Computed values

crystal & space group & case & measured & method & remark & result \\
\hline
CoFe & #221 & - & saturation moment per atom = 2.42 μB (magnetization) & DFT-r2SCAN & - & magnetic moment per atom 2.39 μ_B/atom \\
PtNiSi & #156 & - & - & DFT-PBE & - & E$_{form}$ -0.54 eV/atom \\
Ge$_3$Si$_3$N$_8$ & #166 & +1% equibiaxial strain in (0001) & - & HSE06@PBE & - & calculated minimum direct band gap 2.781 eV \\
khatyrkite (Al$_2$Cu) & - & at 6 GPa & Al2Cu (I4/mcm) at ambient pressure: volume = 14.96 Å³/atom (diffraction) & PET-MAD-S 1.6 (machine-learned potential) & - & cell volume per atom 13.8 Å^3/atom \\
ScGe$_2$TaO$_6$ & #225 & at 4.5 GPa & - & MACE-MPA-0 (machine-learned potential) & - & cell volume per atom 12.9 Å^3/atom \\
Ti3Ta5C4 & P3m1 & -1.5% uniaxial strain along [0001], other dimensions held & - & DFT-PBEsol & - & average nearest-neighbour interatomic distance 2.267 angstrom; shortest Ta–neighbor distance in the first coordination shell 2.133 angstrom; maximum first-shell Ta–neighbour separation r$_{max}$ 3.044 angstrom \\
Cs$_5$RbI$_6$ & #10 & - & - & DFT-HSE06 & - & calculated band gap 4.60 eV \\
In2GaAlS6 & Cm & +2% biaxial strain in the (010) plane & - & GLLB-SC & - & calculated minimum direct band gap 2.731 eV \\
Cr$_5$FeSe$_3$Te$_3$ & #156 & -0.5% equibiaxial strain in (0001) & - & PET-OMat-S (machine-learned potential) & - & cell volume per atom 20.7 Å^3/atom \\
K2In3Ga3 & R3m & - & - & PET-MAD-S 1.6 (machine-learned potential) & without LO-TO splitting & highest optical phonon frequency at Γ 187 1/cm \\
L10 PdZn & - & +0.8% uniaxial deformation along [001] & - & rVV10 & without LO-TO splitting & highest optical phonon frequency at Γ 191 1/cm \\
CsLiTaNbO6 & R3m & - & - & PW91 & - & harmonic mean of the directional hole effective masses 1.687 m₀ \\
Co$_2$Si & #194 & at 6 GPa & Co2Si (Pnma) at ambient pressure: volume = 10.89 Å³/atom (diffraction) & MACE-MPA-0 (machine-learned potential) & - & cell volume per atom 10.6 Å^3/atom \\
MgSiN2 & P-6m2 & - & - & PET-OMat-S (machine-learned potential) & - & cell volume per atom 10.1 Å^3/atom \\
HfFeGe & #189 & -1% equibiaxial strain in (10$\bar{1}$0) & - & DFT-PBEsol & - & calculated band gap 0.00 eV \\
HgMn2SSe2 & Imm2 & - & - & DFT-PBE & doubtful & density of electronic states g(E) within roughly 0.2 eV on either side of the Fermi level 0.066 states/eV per atom; spin polarization near E$_F$ 1.17 % \\